Task: estimate the r2SCAN+rVV10 result for Cd3ZnSe4 in P-43m.
Answer: κ_L along the highest-κ direction at room temperature (r2SCAN, BTE) 4.99 W/(m K)

Task: estimate the r2SCAN result for CdP₂ in I4₁22 (temperature: 300).
Answer: κ_L along the highest-κ direction at room temperature (r2SCAN, BTE) 6.95 W/(m K), mean κ_lat at room temperature with no phonon–isotope scattering (r2SCAN phonon BTE) 5.31 W/(m K), 4ph scattering rate Γ_4ph normalised by the total rate for heat-carrying modes at room temperature (BTE with r2SCAN force constants) 7.7 %, phonon MFP at 50% of cumulative κ_L at room temperature from the Boltzmann transport equation with r2SCAN 96.9 nm, κ_ph,a (300 K, r2SCAN BTE) 4.35 W/(m K) and r2SCAN lattice thermal conductivity κ_L in the b direction at room temperature from the phonon Boltzmann equation 4.35 W/(m K)
In the lab, CdP2 (P43212) shows a thermal conductivity of 15 W/(m K) (single crystal, 300 K).